Simulation summary

With the study of a defect (r2SCAN, against HSE06's band edges), we obtain for an interstitial C atom in monoclinic Cu₂CdSnSe₂S₂ [#5] a defect's formation energy in mid-gap, under the growth that favours it of 3.91 eV and an interstitial's formation energy in mid-gap, from its element of 3.91 eV. Calculations on ilmenite-type MgSnO3 [R-3] (face: (1 0 4)) with a search for surface states (r2SCAN) yield a computed part of the gap that surface states fill of 0.98 eV, a computed reach of filled surface states into the gap of 0.96 eV and a computed reach of empty surface states into the gap of 0.02 eV. With r2SCAN meta-GGA, we obtain for trigonal Sc₄In₂O₉ [#165] a volume of 12.1 Å³ per atom. With r2SCAN+rVV10, we obtain for monoclinic Y₄C₇ [#14] an energy of formation of -0.47 eV per atom. Calculations on trigonal Ba₅Ti₂W₂O₁₅ [#164] with r2SCAN meta-GGA yield a net moment of 0.00 μB per atom. Calculations on orthorhombic BiInO₄ [#65] with r2SCAN+rVV10 yield a volume of 13.2 Å³ per atom. Calculations on cubic LiPd₆Pb [#225] with r2SCAN meta-GGA yield a net moment of 0.00 μB per atom. With r2SCAN meta-GGA, we obtain for trigonal NdCu₃S₃ [#162] an energy of formation of -0.99 eV per atom. Calculations on melilite-type La₂Be₂GeO₇ with r2SCAN meta-GGA yield a volume of 12.2 Å³ per atom. When it is measured, the volume is 12.26 Å³/atom (diffraction). Calculations on a monoclinic IrV₃O₉(100) slab [#15] (on: cation, u: V 0) with r2SCAN+U with 0 eV on V yield an adsorption energy of H2O on a metal or metalloid ion of -1.24 eV, an adsorption energy of NH3 on a metal or metalloid ion of -1.30 eV and an adsorption energy of H2O on a metal or metalloid ion less that of NH3 of 0.06 eV. Calculations on tetragonal Ga₄GeSb₂Te [#82] with r2SCAN meta-GGA yield a density of 5.42 g/cm³, an energy above competing phases of 5 meV/atom and a cohesive energy of 3.06 eV/atom. Calculations on the (100) surface of KPt4Si4 [I422] with r2SCAN meta-GGA yield a surface energy of 1.02 J/m². With r2SCAN meta-GGA, we obtain for the (100) surface of Ta2WB2 [P4/mbm] a surface energy of 3.93 J/m². With r2SCAN meta-GGA, we obtain for interstitial F in ZnRuO4 [P2/c] (remark: with one O atom pushed out of its site, with the framework broken) a binding energy of one added F atom of 0.24 eV. Calculations on CaV3O5 [Cmcm] (start: r²SCAN) with spin-polarised G0W0@r2SCAN yield a margin from the conduction edge up to the lowest empty d level by G0W0 from r2SCAN of 0.00 eV. Calculations on the (-111) surface of Cu8Sn3GeS12 [P1] with r2SCAN meta-GGA yield a surface energy of 0.38 J/m². With r2SCAN+rVV10, we obtain for orthorhombic gadolinium tritelluride [#63] a net moment of 0.00 μB per atom. Calculations on Hg5SeS4 [P3m1] with r2SCAN+rVV10 (remark: with most of the surface rearranged) yield a flatness of the equilibrium shape of 1 and a mean surface energy of the equilibrium shape of 0.307 J/m². Calculations on an interstitial Cl atom in orthorhombic MnFe₄Si₃ [#38] with r2SCAN meta-GGA yield a binding energy of one added Cl atom of -2.94 eV, a volume that one added Cl atom takes up of 11.5 Å³ and a change of the cell's net moment with one Cl atom added of -3.33 μB. Calculations on an interstitial Cu atom in trigonal Bi₂Mg₄O₉ [#165] with r2SCAN meta-GGA (remark: may include the filling of a band) yield a binding energy of one added Cu atom of -1.43 eV. Calculations on trigonal gadolinium oxycyanamide [#164] with r2SCAN meta-GGA yield an energy of formation of -2.32 eV per atom. Calculations on rhombohedral La₆IrO₁₂ [#148] with r2SCAN+rVV10 yield a density of 6.71 g/cm³, an energy above competing phases of -1 meV/atom and a cohesive energy of 6.71 eV/atom. Calculations on a palmierite-type Ba₃Nb₂O₈(011̄5) slab with r2SCAN meta-GGA yield an adsorption energy of H2O on a metal or metalloid ion of -0.94 eV, an adsorption energy of NH3 on a metal or metalloid ion of -0.70 eV and an adsorption energy of H2O on a metal or metalloid ion less that of NH3 of -0.25 eV. Calculations on monoclinic La₇Cu₁₆InO₃₂ [#5] with HSE06 hybrid DFT yield a net moment of 0.00 μB per atom.